DFT results

Calculations on YRh2 in Fd-3m with PBEsol yield an average volume per atom of 17 Å³/atom. Measurements on it find a volume of 17.49 Å³/atom (diffraction).

With PBE, we obtain for CsCl-type ZrRu (at 8 GPa) an average volume per atom of 17 Å³/atom. In the lab, ZrRu (Pm-3m) at ambient pressure shows a volume of 17.21 Å³/atom (diffraction).

With Stillinger-Weber (force field), we obtain for wurtzite zinc(II) sulfide (at 4 GPa) an average volume per atom of 19 Å³/atom. In the lab, ZnS (P63mc) at ambient pressure shows a volume of 19.81 Å³/atom (diffraction).

With MACE-MPA-0 (machine-learned potential), we obtain for CuZnN in F-43m an average volume per atom of 11 Å³/atom.

Calculations on trigonal palladium ditelluride in P-3m1 with r²SCAN yield an average volume per atom of 25 Å³/atom. When PdTe2 (P-3m1) is measured, the volume is 23.90 Å³/atom (113 K, diffraction).

Calculations on cubic yttrium monophosphide in Fm-3m with PBE yield an average volume per atom of 23 Å³/atom. Measurements on it find a volume of 22.57 Å³/atom (diffraction).

With PBEsol, we obtain for wurtzite zinc(II) selenide in P63mc an average volume per atom of 22 Å³/atom. Experimentally, ZnSe (P63mc) has a volume of 22.39 Å³/atom (diffraction).

With r²SCAN, we obtain for VWGe4 in P4/mmm an average volume per atom of 15 Å³/atom.

With PBEsol, we obtain for rock-salt lanthanum monotelluride in Fm-3m (-1.5% biaxial strain in the (111) plane) an average volume per atom of 32 Å³/atom. In the lab, unstrained LaTe (Fm-3m) shows a volume of 32.91 Å³/atom (diffraction).

Calculations on purple plague (AuAl2) in Fm-3m (+2% biaxial strain in the (001) plane) with PBEsol yield an average volume per atom of 18 Å³/atom. Experiment gives unstrained AuAl2 (Fm-3m) a volume of 18.00 Å³/atom (diffraction).

Calculations on orthorhombic TaMo3 in Cmmm with LDA yield an average volume per atom of 16 Å³/atom.

Calculations on rock-salt TiC in Fm-3m with LDA yield an average volume per atom of 10 Å³/atom. Experimentally, it has a volume of 10.13 Å³/atom (diffraction).

With r²SCAN, we obtain for trigonal NbRu3Al2 in P-3m1 an average volume per atom of 14 Å³/atom.

With PET-MAD-S 1.6+D3(BJ) (machine-learned potential), we obtain for c-boron phosphide (+0.8% uniaxial strain along [001]) an average volume per atom of 12 Å³/atom. Experiment gives unstrained BP (F-43m) a volume of 11.77 Å³/atom (diffraction).

With PBEsol, we obtain for cubic lithium bismuthide in Fm-3m an average volume per atom of 18 Å³/atom.

Calculations on cubic K2SiF6 in Fm-3m with PBEsol yield an average volume per atom of 15 Å³/atom. Experiment gives it a volume of 14.95 Å³/atom (298 K, diffraction).

Calculations on tetragonal Ba2CaN2 in I4/mmm with PET-OMat-S (machine-learned potential) yield an average volume per atom of 27 Å³/atom.

Calculations on SrAlSiH in P3m1 with r²SCAN yield an average volume per atom of 19 Å³/atom.

With PET-OMAD-S (machine-learned potential), we obtain for WC-type molybdenum phosphide an average volume per atom of 14 Å³/atom. Experiment gives MoP (P-6m2) a volume of 14.35 Å³/atom (diffraction).

Calculations on trigonal Pt2Al3 in P-3m1 with PBE yield an average volume per atom of 16 Å³/atom.

Calculations on Pd in Fm-3m (-3% biaxial strain in the (001) plane) with MEAM (force field) yield an average volume per atom of 14 Å³/atom. In the lab, unstrained Pd (Fm-3m) shows a volume of 14.75 Å³/atom (diffraction).

Calculations on tetragonal ruthenium oxide in P42/mnm (-3% biaxial strain in the (001) plane) with PBEsol yield an average volume per atom of 10 Å³/atom. When unstrained RuO2 (P42/mnm) is measured, the volume is 10.46 Å³/atom (diffraction).

Calculations on cubic Sc4Cu3Au in Im-3m with PET-MAD-S 1.6 (machine-learned potential) yield an average volume per atom of 18 Å³/atom.

Calculations on zinc-blende boron nitride (+3% biaxial strain in the (110) plane) with PET-OMat-S (machine-learned potential) yield an average volume per atom of 6 Å³/atom. In the lab, unstrained BN (F-43m) shows a volume of 5.91 Å³/atom (diffraction).

With MACE-MPA-0 (machine-learned potential), we obtain for trigonal YGaN2 in P3m1 an average volume per atom of 15 Å³/atom.

With PBEsol, we obtain for rock-salt SrSe in Fm-3m an average volume per atom of 30 Å³/atom. In experiments on it, the volume is 30.23 Å³/atom (diffraction).

With optB86b-vdW, we obtain for cubic hafnium in Fm-3m an average volume per atom of 22 Å³/atom. As measured, Hf (P63/mmc) has a volume of 22.38 Å³/atom (diffraction).

Calculations on β-cuprous iodide in P63mc with PET-OMAD-S (machine-learned potential) yield an average volume per atom of 26 Å³/atom. In experiments on it, the volume is 28.51 Å³/atom (diffraction).

Calculations on SrSi in Cmcm with SevenNet-0 (machine-learned potential) yield an average volume per atom of 28 Å³/atom. Experiment gives SrSi (Cmcm) a volume of 27.64 Å³/atom (diffraction).

Calculations on Hf4C3N in Pm-3m with PBEsol yield an average volume per atom of 12 Å³/atom.

Calculations on Cu3Au-type NaPb3 with PET-OMAD-S (machine-learned potential) yield an average volume per atom of 29 Å³/atom. In the lab, NaPb3 (Pm-3m) shows a volume of 28.93 Å³/atom (diffraction).

With optB88-vdW, we obtain for tetragonal Pt5InP in P4/mmm an average volume per atom of 16 Å³/atom.